Calculations on Co3NiSi4 (R3) with PBE yield a volume per atom of 11.0 A^3/atom.
With PET-OMat-S (machine-learned potential), we obtain for KSbV2O8 (R-3) a volume per atom of 16.8 A^3/atom.
Calculations on HfSnO4 (I4_1/a) with MACE-MPA-0+D3(BJ) (machine-learned potential) yield a volume per atom of 11.4 A^3/atom.
With PET-OMAD-S (machine-learned potential), we obtain for stannous telluride (P6_3/mmc) (relaxed from the NiAs structure type) a volume per atom of 31.6 A^3/atom. Experiment gives SnTe (Fm-3m) a volume of 31.11 Å³/atom (diffraction).
Calculations on Hf2Ru5N7 (C2/m) with rev-vdW-DF2 yield a volume per atom of 10.3 A^3/atom.
Calculations on Zr2CO (P4/mmm) with PBEsol yield a volume per atom of 12.2 A^3/atom.
With LDA, we obtain for alpha-elemental chromium (remark: doubtful) a volume per atom of 10.8 A^3/atom. Experiment gives it a volume of 11.99 Å³/atom (diffraction).
Calculations on niobium monoarsenide (I4_1md) with WC yield a volume per atom of 17.2 A^3/atom. In the lab, it shows a volume of 17.39 Å³/atom (diffraction).